| Compound | Space group | Method | Bulk modulus [GPa] | experimental value |
|---|---|---|---|---|
| alpha-magnesium bismuthide | - | r²SCAN+rVV10 | 42 | bulk modulus = 37 GPa (trigonal CaAl2Si2-type, 300 K, equation of state fit to powder XRD) |
| YBeZn₄ intermetallic | P6̄m2 | DFT-r2SCAN | 96 | - |
| lithium calcium nickel oxide (Li₂CaNiO₃) | R3m | DFT-r2SCAN | 127 | - |
| Zr₂Fe₂Sn intermetallic | P4/mbm | DFT-r2SCAN | 115 | - |
| Cr3Ga | Pm-3n | DFT-r2SCAN | 92 | - |
| cobalt palladium platinum germanide (Co₂PdPtGe₂) | P2₁/m | DFT-r2SCAN | 186 | - |
| ZrBe2C2 | P-3m1 | DFT-r2SCAN | 216 | - |
| lithium palladium telluride (Li₃PdTe₂) | Immm | DFT-r2SCAN | 36 | - |
| Ga₂Sb₂Se₃ | R3m | r²SCAN+D4 | 38 | - |
| magnesium iron oxide (Mg₈Fe₂O₁₁) | P1̄ | DFT-r2SCAN | 156 | - |
| Be₄SiP₄ | P6₃mc | DFT-r2SCAN | 82 | - |
| MgHgSi₂P₄ | I4̄ | DFT-r2SCAN | 82 | - |
| barium vanadium oxide (BaVO₃) | P6₃/mmc | DFT-r2SCAN | 150 | - |
| InAlSi₂S₆ | R3 | DFT-r2SCAN | 31 | - |
| BeCN₂ | Pna2₁ | DFT-r2SCAN | 327 | - |
| Co₁₀Be₁₁Al₅ intermetallic | P4/mmm | DFT-PBEsol | 185 | - |
| copper vanadium oxide (CuVO₃) | Im3̄ | r²SCAN+U | 228 | - |
| Co₂Pd₃ intermetallic | R3̄m | DFT-r2SCAN | 175 | - |
| B₁₄Se₅ | P2₁/m | r²SCAN+rVV10 | 89 | - |
| manganese titanium oxide (MnTi₂₅O₅₂) | I4̄ | r²SCAN+U | 196 | - |
| strontium technetium oxide (Sr₄Tc₅O₁₅) | P4/m | DFT-r2SCAN | 196 | - |
| scandium rhodium phosphide (ScRhP) | Pnma | DFT-r2SCAN | 175 | - |
| lithium zinc scandium sulfide (LiZn₂ScS₄) | P3̄m1 | r²SCAN+rVV10 | 66 | - |
| chromium tungsten nitride (Cr₂W₂N₃) | P3̄m1 | DFT-r2SCAN | 311 | - |
| tantalum vanadium chromium boride (Ta₄V₁₃Cr₃B₁₆) | I4/m | DFT-r2SCAN | 267 | - |
| Zr₂Mn₃Ni intermetallic | P6₃/mmc | DFT-r2SCAN | 108 | - |
| TiW2O6 | P42/mnm | r²SCAN+U+rVV10 | 261 | - |
| Sr2AlGeRu2O10 | P2/c | DFT-r2SCAN | 127 | - |
| titanium nickel phosphide (TiNiP) | Pnma | DFT-r2SCAN | 205 | - |
| thorium nickel phosphide (Th₂NiP₂) | P6₃/mmc | DFT-r2SCAN | 136 | - |
| tetragonal magnesium manganite | - | r²SCAN+U | 145 | MgMn2O4 (tetragonal spinel, I41/amd): bulk modulus = 155.1 GPa (high-pressure synchrotron powder XRD) |
| lithium iron chromium sulfide (LiFeCr₄S₈) | P1̄ | DFT-r2SCAN | 70 | - |